Formula & Symmetry & Case & Method & Result & measured \\
\hline
Sc4Ni2In3Si & Cmmm & - & r²SCAN & ΔEf -0.61 eV/atom & - \\
Zr3N (011) & Pnma & - & r²SCAN & surface energy σ 2.07 J/m2 & - \\
NdMn3V4O12 & Im-3 & - & r2SCAN+U & mass density 5.63 g/cc; energy relative to competing phases 28 meV per atom & - \\
FePO4 (ferric orthophosphate) & P-42c & - & r2SCAN+U & K0 58 GPa & FePO4 (P3121): bulk modulus 24.2 GPa (high-pressure neutron powder diffraction) \\
CsRb2As & Fm-3m & - & the RPA on the bulk modulus (on r2SCAN's orbitals) & random phase approximation (RPA) bulk modulus B 16 GPa & - \\
Ga4Si & P2/c & - & r²SCAN & ΔEf 0.02 eV/atom & - \\
ScF3 (scandium(III) fluoride) & P6_322 & - & r²SCAN & mass density 3.11 g/cc; energy relative to competing phases 18 meV per atom; cohesive energy of the solid 5.90 eV/atom & ScF3 (Pm-3m): density 2.5 g/cm³, cohesive energy 5.86 eV per atom (heats of formation) \\
K3SrV3O3H9F23 & P3 & - & DD-r2SCANH with spin-orbit coupling & bandgap difference (lowest direct − fundamental, DD-r2SCANH) 0.00 eV & - \\
Fe2NbSb & Pmn2_1 & NSP calculation & r2SCAN+rVV10 & ΔEf 0.38 eV/atom & - \\
NiCu6Sn & Pmma & - & r²SCAN & ΔEf 0.01 eV/atom & - \\
Hf2Te5 & Pmma & - & r2SCAN+rVV10 & net spin moment 0.00 μB/atom & - \\
ScPtZn2 & Pmmn & - & r²SCAN & cell volume per atom 15.6 A^3/atom & - \\
BaZrSe2S & Pnma & - & r2SCAN+rVV10 & elastic shear modulus 32 GPa; Young's modulus (Y) 80 GPa & - \\
Sc4MgFe2Ni & I4/mmm & - & r²SCAN & ΔEf 0.00 eV/atom & - \\
TiN2O6 & P2_1 & - & r2SCAN+U+rVV10 & calculated VBM–CBM gap 1.60 eV & - \\
ScRuSn2 & Pnma & - & r²SCAN & ΔEf -0.46 eV/atom & - \\